Simulation summary

* Si2N2O (Cmc21): DFT-r2SCAN average volume per atom 11.9 Å^3/atom [experimental value: volume = 11.76 Å³/atom (diffraction)]
* Cd4SSeTe2 (Cm): r2SCAN+D3(BJ)-ATM average volume per atom 30.6 Å^3/atom
* thortveitite-type Sc2Ge2O7, -1.5% biaxial strain in the (100) plane: optB88-vdW average volume per atom 12.5 Å^3/atom
* CdPt5As (P4/mmm): HSE12 average volume per atom 16.2 Å^3/atom
* KIrS2 (P-3m1): TM average volume per atom 20.1 Å^3/atom
* C (Fd-3m), -2.4% uniaxial strain along [111]: AIREBO (force field) average volume per atom 5.5 Å^3/atom [experimental value: unstrained C (Fd-3m): volume = 5.67 Å³/atom (diffraction)]
* ordered Hg0.25Zn0.75S (Cm), at 2 GPa: MACE-MPA-0 (machine-learned potential) average volume per atom 21.2 Å^3/atom
* Nb5Mo (P4/mmm): AM05 average volume per atom 17.0 Å^3/atom